Simulation summary

According to MACE-MPA-0 (machine-learned potential), Cu₂InScO₄ [P3̄m1, trigonal] has a bulk modulus of 123 GPa.
According to DFT (PBEsol), BaTiO3 [Amm2] has a lattice constant a of 3.954 Å, a lattice constant b of 5.655 Å, a lattice constant c of 5.673 Å, a density of 6.106 g/cm³, a mean distance to the nearest neighbour of 2.072 Å and a shortest distance from Ba to its first shell of neighbours of 2.753 Å. In the lab, BaTiO3 (Amm2) shows a = 3.983, b = 5.675, c = 5.692 Å (neutron diffraction, on the paper's own axes). In the lab, BaTiO3 (phase II) shows a density of 6.02 g/cm³ (calculated density, as from X-ray cell).
According to r2SCAN meta-GGA, BaSrPbSnO₆ [P3m1, trigonal] has an electron effective mass of 0.47 electron masses.
According to PET-MAD-S 1.6+D3(BJ) (machine-learned potential), In₃GaTeSe₃ [P3m1, trigonal] has a shear modulus (Hill average) of 15.41 GPa, a Young's modulus (Hill average) of 39.02 GPa, an elastic constant C11 of 69.14 GPa, an elastic constant C12 of 21.38 GPa, an elastic constant C13 of 10.95 GPa and an elastic constant C33 of 38.72 GPa.
At the DFT (PBE) level, MgZnO₂ [R3̄m, rhombohedral] (+2.25% biaxial strain in the (0001) plane) shows an electron effective mass of 0.25 electron masses.
According to r2SCAN meta-GGA, Ca₂LaCP [P4mm, tetragonal] (+1.5% biaxial strain in the (001) plane) has a volume of 25.9 Å³ per atom.
According to DFT-LDA, Li₂ZrTeO₆ [R3, rhombohedral] has a volume of 10.3 Å³ per atom. As measured, Li2ZrTeO6 (R3) has a volume of 10.69 Å³/atom (diffraction).
At the HSE06@PBE level, h-WO₃ [P6/mmm, hexagonal] shows a calculated band gap of 2.18 eV. Measurements on WO3 (hexagonal, P6/mmm) find a band gap of 2.74 eV (nanostructure, UV-vis diffuse reflectance).
According to PET-OMat-S (machine-learned potential), AgAl2NbCo8 [P3m1] has a formation energy of -0.09 eV per atom.
At the PBE0@PBE level, Cs3RbF4 [Cmmm] shows a calculated band gap of 8.00 eV.
At the PET-OMAD-S (machine-learned potential) level, ilmenite-type LiNbO3 [R-3] (-0.75% biaxial strain in the (0001) plane) shows an energy relative to the unstrained cell of 1.215 meV/atom and a mean in-plane stress, positive in tension of -2.289 GPa.
At the SevenNet-l3i5+D3(BJ) (machine-learned potential) level, HfTiI₈ [P2, monoclinic] shows a volume of 37.6 Å³ per atom.
At the MS2 level, Re3B [Cmcm] shows a density of states within about 0.2 eV of the Fermi level of 0.563 states/eV per atom.
According to GW (G0W0 from PBE), HfO2 [I41/amd] (on the lattice of TiO2) has a calculated band gap of 6.37 eV. Measurements on HfO2 (phase not stated) find a band gap of 6.0 eV (gate oxide).
According to vdW-DF-C09, MgZnSSe [P3m1, trigonal] (+0.8% uniaxial strain along [0001]) has an energy relative to the unstrained cell of 0.377 meV/atom and a uniaxial stress, positive in tension of 0.686 GPa.
According to DFT-LDA, 2H-SnS2 [P-3m1] has an energy relative to the P63mc structure of -2.33 meV/atom.
At the DFT (PBEsol) level, Re₂MoO₉ [P3̄m1, trigonal] shows a lattice constant a of 5.335 Å, a lattice constant c of 6.540 Å, a density of 6.308 g/cm³ and a mean distance to the nearest neighbour of 1.878 Å.
According to DFT (PBEsol), Mg2AsI [P3m1] (-2.25% biaxial strain in the (10-10) plane, other dimensions held) has a mean distance to the nearest neighbour of 2.648 Å, a shortest distance from I to its first shell of neighbours of 2.769 Å and a longest distance from I to its first shell of neighbours of 3.036 Å.
At the WC level, Cs₂AgYCl₆ [Fm3̄m, cubic] shows a volume of 29.0 Å³ per atom.
According to SCAN, a sheet of WMoS₂Se₂ has an electron affinity of 4.13 eV.
According to DFT (PBE), BaSrZrTiO₆ [Pmm2, orthorhombic] has a formation energy of -3.20 eV per atom.
According to rev-vdW-DF2, MgSn₃O₄ [P4mm, tetragonal] has a volume of 17.9 Å³ per atom.
At the HSE06@PBE level, Sn3Si3N8 [C2] shows a calculated band gap of 2.61 eV.
According to PBE+D3(BJ), cubic SrF₂ (+1.5% biaxial strain in the (001) plane, other dimensions held) has an electron effective mass of 0.52 electron masses.
According to DFT (PBEsol), In₂GaAl₃N₆ [Cm, monoclinic] (+3% shear strain between [100] and [010]) (remark: doubtful) has a hole mass (harmonic mean over directions) of 1.138 m_e.
According to DFT (PBE), C54 TiSi₂ (+2% uniaxial strain along [001]) has a longest distance from Si to its first shell of neighbours of 2.796 Å and a mean transverse strain of -0.277 %.
At the DFT (PBE) level, GaAlSe₃ [C2/m, monoclinic] (+2% biaxial strain in the (001) plane) shows an energy relative to the unstrained cell of 6.606 meV/atom and a mean in-plane stress, positive in tension of 2.404 GPa.
At the r2SCAN meta-GGA level, rock-salt SnSe shows a volume of 27.2 Å³ per atom. In the lab, it shows a volume of 27.27 Å³/atom (diffraction).
According to DFT-LDA, SnMgO₂ [P2₁/m, monoclinic] has a volume of 15.5 Å³ per atom.
According to DFT (PBEsol), LaBiAl₂O₆ [R32, rhombohedral] (at 7.5 GPa) has an electron effective mass of 0.30 electron masses.
At the DFT-LDA level, Fe₃Co [Cmmm, orthorhombic] (+0.75% uniaxial strain along [001]) shows a calculated band gap of 0.00 eV.
According to DFT (PBEsol), Sc₂GaAlO₆ [P6̄m2, hexagonal] (-0.8% uniaxial strain along [0001]) has an electron effective mass of 0.54 electron masses.